r2SCAN+rVV10 predicts that BaCd2ZnSe4 [I-42m] has a formation energy of -1.10 eV per atom.
r2SCANh gives BeAl$_2$S$_4$ [Pnma] a formation energy of -1.28 eV per atom.
r2SCAN+rVV10 gives KNaCu$_2$O$_4$ [Cmcm] a formation energy of -1.16 eV per atom.
r²SCAN predicts that LaPdO3 [R-3] has a formation energy of -1.88 eV per atom.
r²SCAN gives SrMn$_2$O$_4$ [P2$_1$/m] a formation energy of -2.43 eV per atom.
r2SCAN+U gives GaCrWO$_6$ [P$\bar{4}$2$_1$m] a formation energy of -2.23 eV per atom.
r²SCAN gives K2AgCl3F2 [P4/mmm] a formation energy of -1.65 eV per atom.
r²SCAN predicts that BiHfTaO$_6$ [Pc] has a formation energy of -2.83 eV per atom.
HSE06+D3 gives CaMgP$_2$Se$_6$ [R3] a formation energy of -0.87 eV per atom.
r²SCAN gives Cr$_3$TeBr$_7$ [P3m1] a formation energy of -0.99 eV per atom.
r²SCAN gives KNbO$_3$ [Pm$\bar{3}$m] a formation energy of -2.78 eV per atom. When KNbO3 (orthorhombic perovskite, Amm2) is measured, the formation enthalpy is -1336 kJ/mol (powder, 298 K, oxide melt solution calorimetry with thermochemical cycle).
r²SCAN gives CaPt$_3$BeGe [P$\bar{6}$m2] a formation energy of -0.84 eV per atom.